First-principles data

- CaMgSi in P4/nmm: DFT-r2SCAN cell volume per atom 23 Å3/atom [lab value: CaMgSi (Pnma): volume = 22.68 Å³/atom (100 K, diffraction)]
- (001)-oriented tetragonal calcium silicide Ca5Si3 surface in No. 140: DFT-r2SCAN specific surface energy 0.9 J m-2
- MoS2, doped with 10^20.7 cm⁻³ Nb, grown at 1100 °C with anion share 1: VASP (PBEsol with hybrid band edges) (remark: in holes, at the solubility limit) log10 of the maximum achievable doping in cm⁻³ 19.96
- CuGaSe2:Zn (N_Zn = 10^19 cm⁻³, T_growth = 850 °C, anion share = 1, Cu share = 1): our DFT code (r²SCAN) acceptor ionization energy EA 0.0408 eV
- isolated zirconium in 6-nm-thick HfO2 atop 1.25-nm-thick SiO2: HSE06 trap levels in a Markov noise model with charge-sheet steps log10 of the random telegraph noise in µV 2.59
- hexagonal ordered Na0.5Li0.5O in No. 194: DFT-r2SCAN computed band gap 2.3 eV
- ThCr2Si2-type Ni2LaAs2: DFT-r2SCAN magnetization M 0.0 μB per atom
- orthorhombic intermetallic GdYCu4 in No. 44: DFT-r2SCAN enthalpy of formation -0.2 eV/atom